First-principles data

BLYP run on PtAl4Ge (P4/mmm), (101) surface, 6.9 Å film finished: theoretical band gap = 0.00 eV
MS1 run on LaO8ScTa2 (P2) finished: theoretical band gap = 4.38 eV
RS-DDH run on I4N4ThZr3 (I4mm) finished: theoretical band gap = 2.76 eV
HSE run on MgRhZr (Pnma), (100) slab, 11.1 Å film finished: theoretical band gap = 0.00 eV
r²SCAN run on CdCl2F2Rb2, (100) thin film, about 9 Å thick (on the ordered crystal's own axes), with Zn for the outermost Cd finished: theoretical band gap = 4.39 eV
LAK run on AgSnSb (F-43m), (110) surface, 9.5 Å film finished: theoretical band gap = 0.00 eV
vdW-DF-C09 run on S10Ta2W3 (Cm), ultrathin sheet, 1 layer finished: theoretical band gap = 0.00 eV
HSE12s run on Hf4MgN5 (I4/m), (100) slab, 10.6 Å film finished: theoretical band gap = 0.00 eV
HISS run on dicobalt nitride (Pnnm), (100) slab, 8.4 Å film finished: theoretical band gap = 0.00 eV
HSE run on AlRu2Ta3 (P4/mmm), (110) slab, 4.2 Å film finished: theoretical band gap = 0.00 eV
HSE run on Mg2N3Ta (C2/m), (010) slab, 9.2 Å film finished: theoretical band gap = 1.48 eV
LDA run on FeGaIrMn (F-43m) finished: theoretical band gap = 0.00 eV
vdW-DF-cx run on CoAuIn (P3m1), (11-20) surface, 6.7 Å film finished: theoretical band gap = 0.00 eV
HSE run on Mg3WN3 (Cmcm), (001) surface, 8.9 Å film finished: theoretical band gap = 0.00 eV
HSEsol run on AlBHgO6Sn (R3) finished: theoretical band gap = 2.98 eV
r²SCAN run on Ir4PdSc5 (P4/mmm), (110) slab, 4.5 Å film finished: theoretical band gap = 0.00 eV
r²SCAN run on HgPb5Te6 (C2/m), (010) slab, 6.8 Å film (remark: doubtful: the gap is so narrow that the bands may be crossed or inverted) finished: theoretical band gap = 0.06 eV
HSE run on Ag4In5, (100) film, about 10 Å thick, with Sn for the outermost In finished: theoretical band gap = 0.00 eV
LDA run on Ru2Ni3Al5 (Cmmm) finished: theoretical band gap = 0.00 eV
GGA-PBEsol run on AsBIn2P2 (Cm) finished: theoretical band gap = 0.00 eV
r²SCAN+SOC run on ordered Hf2Se0.5S0.5 (Amm2) finished: theoretical band gap = 0.00 eV
SG4 run on calcium metaniobate (C2/m), (010) slab, 5.7 Å film finished: theoretical band gap = 3.49 eV
BEEF-vdW run on Sc3Zr2Co2 (C2/m), (001) surface, 22.3 Å film finished: theoretical band gap = 0.00 eV
HSE run on Ga6InN4Sb3 (Cm) finished: theoretical band gap = 0.00 eV
HSE12s run on lanthanum orthoniobate (I4_1/a), (101) slab, 9.7 Å film finished: theoretical band gap = 5.59 eV; vs lab value: bulk LaNbO4 (monoclinic fergusonite, C2/c): band gap = 4.35 eV (powder, UV-vis diffuse reflectance)
HSE run on Hf2ScRu4In (P2/m) finished: theoretical band gap = 0.00 eV
r²SCAN+SOC run on Ag2Ba2S2Se (C2/m), (001) slab, 11.9 Å film finished: theoretical band gap = 1.63 eV
GGA-PBEsol run on As2GaInORb2 (P1) finished: theoretical band gap = 0.88 eV
r²SCAN run on Pb2CdS3 (Imm2) finished: theoretical band gap = 0.98 eV
HSE run on S6Ti2W (P-31m) finished: theoretical band gap = 0.00 eV
HSE run on AlCuZn2 (I4/mmm), (100) slab, 5.6 Å film finished: theoretical band gap = 0.00 eV
HSE12 run on B2CNi2Tb (I4/mmm), (100) slab, 5.2 Å film finished: theoretical band gap = 0.00 eV